formula & symmetry & system & theory & remark & result & measured \\
\hline
MgNa2Se4Si & I-42m, #121 & keeping the Na2CdSiSe4 lattice & PBEsol+D4 & without LO-TO splitting & highest optical phonon frequency at Γ 407 cm-1 & - \\
AsBInN & Amm2, #38 & - & r2SCAN+D3(BJ) & - & average electron effective mass 0.26 m_e & - \\
fluorite O2Th & - & -2.25% uniaxial deformation along [111] & PBEsol & - & volume 14 Å^3/atom & unstrained O2Th (Fm-3m): volume 14.63 Å³/atom (diffraction) \\
I4InNaRb2 & P2/m, #10 & - & TASK & - & theoretical VBM–CBM gap 4.4 eV & - \\
F6HfZn & R-3, #148 & keeping the ZnTiF6 lattice & HSE06 & - & theoretical VBM–CBM gap 8.8 eV & - \\
Al2IrRu3Ti2 & I-4m2, #119 & - & PET-MAD-S 1.6 (machine-learned potential) & - & volume 14 Å^3/atom & - \\
AgGaPdPt & I4/mmm, #139 & -1% equibiaxial strain in (001) & r2SCAN & - & density of electronic states g(E) within roughly 0.2 eV on either side of the Fermi level 0.245 states/eV per atom; strain energy 1.712 meV per atom; average in-plane stress (tensile positive) -1.705 GPa & - \\
AgSnGaF6 & P3 & - & LDA & - & ΔE_f -2.4 eV per atom & - \\
As2AuCoPd2 & P-4m2, #115 & - & PET-OMat-S (machine-learned potential) & - & volume 16 Å^3/atom & - \\
Mo3S3Se2Te & P3m1, #156 & -0.8% uniaxial deformation along [1-100] & BEEF-vdW & - & volume 21 Å^3/atom & - \\
As2SnZn & P-4m2, #115 & - & HSE06 & - & theoretical VBM–CBM gap 0.5 eV & As2SnZn (I-42d): band gap 0.7 eV (polycrystal, thermal gap from Arrhenius slope of high-temperature conductivity) \\
AlIn3P2Sb2 & Pmm2, #25 & - & HSE06 & - & theoretical VBM–CBM gap 0.8 eV & - \\
Nb3Rh & Pm-3n & - & PBEsol & - & volume 17 Å^3/atom & volume 16.73 Å³/atom (diffraction) \\
CoS & F-43m, #216 & - & r2SCAN+rVV10 & - & volume 15 Å^3/atom & CoS (P63/mmc): volume 12.66 Å³/atom (diffraction) \\
Hg2Mg2S3Te & Cmmm, #65 & - & HSE06 & without LO-TO splitting & highest optical phonon frequency at Γ 239 cm-1 & - \\
ordered Sc0.5Al0.5N & P4/mmm, #123 & -0.8% equibiaxial strain in (001) & N12 & - & lowest zone-centre optic mode frequency (negative when imaginary) 154.8 cm-1 & - \\
LaLiSTe & R-3m, #166 & +1.5% equibiaxial strain in (10-10) & SevenNet-0 (machine-learned potential) & - & strain energy 2.208 meV per atom; average in-plane stress (tensile positive) 0.837 GPa & - \\
B6Hf2Y & P6/mmm, #191 & - & r2SCAN-L & - & density of electronic states g(E) within roughly 0.2 eV on either side of the Fermi level 0.163 states/eV per atom & - \\
Mg3SSe2 & Immm, #71 & +1% equibiaxial strain in (001) & r2SCAN+rVV10 & - & strain energy 1.836 meV per atom; average in-plane stress (tensile positive) 1.555 GPa & - \\
HfN2OZr & I4mm, #107 & +1% uniaxial deformation along [110] & HSE06 & - & theoretical direct band gap 2.877 eV & - \\
Al3InP2Sb2 & Cm & - & PBEsol & - & average electron effective mass 0.37 m_e & - \\
ScRu3C & Pm-3m & - & SOGGA & without LO-TO splitting & highest optical phonon frequency at Γ 576 cm-1 & - \\
Li2O4Rb2Si & C2/m, #12 & - & SCAN & - & direction-averaged hole mass m_h (harmonic mean) 2.057 m_e & - \\
L21 AlCo2Mn & - & (111)-plane biaxial strain: +2.4%, cell clamped out of plane & AM05 & - & magnetic moment 1.0 Bohr magnetons per atom & unstrained AlCo2Mn (Fm-3m): saturation moment per atom 1 μB \\